Simulation summary

[PET-MAD-S 1.6 (machine-learned potential)] tetragonal Zr-Ru compound Zr5Ru [P4/mmm], Y substitutional on Zr (site 3 of 3), sublattice concentration 1/20: substitution energy E_sub = 0.3 eV
[PBEsol] CdCoOS, (100) film, about 11 Å thick (on the ordered crystal's own axes), with Pb for the outermost Cd (remark: doubtful: the cells may differ in a second way, such as a distortion that only some of them made, so their differences needn't come from the stated change): density of states within about 0.2 eV of the Fermi energy = 0.559 states/eV per atom, spin polarization ratio near the Fermi energy = -76.11 %, largest on-site spin moment = 2.153 μB
[SG4] auricupride (AuCu3), Ca substitutional on Au, sublattice concentration 1/8: substitution energy E_sub = 1.2 eV
[r2SCAN] trigonal Pb2SnSeTe2 (11-20) [P3m1], 4.4 Å thick: calculated VBM–CBM gap = 1.4 eV
[HSE06] tetragonal lanthanum zirconium rhodium antimonide (La2ZrRh4Sb3) [P-4m2], neutral Rh vacancy defect (site 1 of 3), 30-atom supercell: density of states within about 0.4 eV of the Fermi energy = 0.517 states/eV per atom
[HSE06] orthorhombic MgGeN2 [Pna21], Bi substituting for Mg, 12.5% Bi: calculated max. energy gap near EF = 1.219 eV, calculated E_LUMO − E_HOMO = 1.177 eV, total magnetization of the cell = 1 μB, largest on-site spin moment = 0.190 μB [lab value: MgGeN2 (Pna21): band gap = 4.28 eV (film, optical transmittance)]
[HSE06] monoclinic Fe-Co-Ni compound Fe5Co2Ni5 [C2/m]: magnetic moment = 1.9 μB/atom
[HSE06] trigonal In5GaN5Sb [P3m1]: density of states within about 0.4 eV of the Fermi energy = 0.071 states/eV per atom
[optB88-vdW] rhombohedral strontium palladium fluoride (SrPdF6) [R-3m], (11-20) surface plane, 14.5 Å thick: E_vac − E_VBM = 8.6 eV
[HISS] CrSeBr, freestanding sheet: E_vac − E_VBM = 7.0 eV
[HISS] monoclinic cobalt titanium sulfide (CoTi2S4) [C2/m], (001) surface plane, 5.1 Å thick: vacuum work function = 5.4 eV
[r2SCAN] Ag3TiF7 [R3m], neutral F interstitial, 33-atom cell: maximum change in position of a host atom = 0.346 angstrom